PBEsol, harmonic run on PtMgLiSi in F-43m, #216, element: Pt finished: root-mean-square displacement of Pt along one axis at 298 K by PBEsol = 0.097 Å
r²SCAN run on SrPtCd in P-62m finished: volume = 24 Å³ per atom; vs expt.: SrPtCd (Pnma): volume = 24.41 Å³/atom (298 K, diffraction)
r²SCAN run on OsSe2 in Pnnm, #58 finished: magnetic moment = 0.0 μB per atom
GGA-PBEsol run on Ta2ZrMgO8 in C2/c, #15 finished: computed band gap = 4.2 eV
r²SCAN run on GaMo8Hf in P4/m, #83, spin-unpolarized finished: density = 10.56 g/cm³, cohesive energy = 5.47 eV/atom, states at Fermi level = 0.617 per eV per atom
HSE run on GaY2TlS4 in R-3m, #166 finished: computed least direct gap = 2.78 eV, density = 4.79 g/cm³
r²SCAN run on ScBaKF6 in P3, #143 finished: density = 4.12 g/cm³, energy above competing phases = 14 meV/atom, cohesive energy = 5.35 eV/atom
a learned potential, at 300 K with vibrations, on a structure that the potential relaxed and DFT didn't run on YSi in Pnma, #62 finished: volume at 300 K with vibrations by a learned potential = 24.37 Å³ per atom
GGA-PBEsol run on GaCdLi in Pnma, #62, wavelength: 350, thickness: 10 finished: yellowness b* = -3, chroma C* = 3, share of sunlight that a flat surface absorbs = 26 %, transmittance of daylight through a film 10 nm thick = 11 %, width of the hyperbolic range of photon energy = 0.00 eV, contrast of the reflectance between polarisations at 350 nm = 5 points
GGA-PBEsol run on CuZrSiP in P4/nmm, #129 finished: ratio of the highest to the lowest resistivity by direction = 2.54, phonon-limited resistivity at 300 K along the best direction = 12.70 μΩ cm, resistivity at 300 K of a square wire 8 nm wide = 51.2 μΩ cm, Drude lifetime of the electrons at 300 K = 31.2 fs, plasma energy in PBEsol = 3.14 eV, phonon-limited resistivity at 77 K by Ziman's formula = 1.22 μΩ cm
r²SCANh run on Zn4Ge3Mo3O16 in Pmn21, #31 finished: magnetic moment = 0.0 μB per atom
r²SCAN+rVV10 run on AgScS2O8 in C2/m, #12 finished: formation energy = -1.9 eV per atom